DFT results

crystal  space group  case  theory  remark  ΔHf [eV per atom]  expt.
Fe5O8  C2/m  -  r²SCAN+U  -  -1.6  -
Y2V2O7  Fd-3m  -  r²SCAN+U  -  -3.2  -
monoclinic Sr6RhN  C2/m  -  r²SCAN+rVV10  -  -0.3  -
Cu2ZnSn0.75Ge0.25S4  I-4  disordered solid solution  r2SCAN  -  -0.6  -
monoclinic MnCrSe4  C2/m  -  r²SCAN+rVV10  -  -0.7  -
Ge3Se4  C2/m  -  r2SCAN  -  -0.1  -
Mg0.633Pt0.367S  Fm-3m  random alloy  r2SCAN  The cell didn't keep the structure that is given, since its atoms moved up to 2.1 Å from their sites and it was strained by 6%, so its values are those of a distorted form  -1.0  -
PtSe0.229S1.771  P-3m1  random alloy  r²SCAN+rVV10  -  -0.4  -
BaAu3In3  Pmmn  -  r2SCAN  -  -0.6  -
SnGeO4  I41md  -  r2SCAN  -  -1.8  -
NbP0.25V0.75O5  Pnma  disordered solid solution  r2SCAN  -  -2.7  -
Pb0.257Ba0.743Se  Fm-3m  random alloy  r²SCAN+rVV10  -  -1.9  -
orthorhombic cobalt monophosphide  Pnma  -  r2SCAN  -  -0.5  formation enthalpy = -146 kJ/mol, or -0.757 eV/atom (298 K)
Ba2Ta7.5Nb7.5O32  R-3  disordered solid solution  r2SCAN  -  -3.0  -
Mo0.375W0.625O3  P21/c  random alloy  r2SCAN  -  -2.2  -
monoclinic sodium tetraamidogallate  P2_1/c  -  r²SCAN+rVV10  -  -0.4  -
rhombohedral Ag3PdBr8  R-3m  -  r²SCAN+rVV10  -  -0.3  -
Ca3Ge0.619Sn0.381O  Pm-3m  disordered solid solution  r2SCAN  -  -1.8  -
triclinic copper metavanadate  P-1  -  r2SCAN  -  -2.1  -
SrCaSiO4  P21/c  random alloy  r2SCAN  -  -3.3  -
LaCo5P3  Cmcm  -  r2SCAN  -  -0.7  -
tetragonal Ca2ZnN2  I4/mmm  -  r2SCAN  -  -0.9  formation enthalpy = -379 kJ/mol (298 K, calorimetry)
Ge0.378Pb0.622Se  Fm-3m  disordered solid solution  r²SCAN+rVV10  The cell didn't keep the structure that is given, since the atoms of one kind of site moved 0.12 Å together, so its values are those of a distorted form  -0.5  -
Y0.375Gd0.625TaO4  C2/c  disordered solid solution  r2SCAN  -  -3.5  -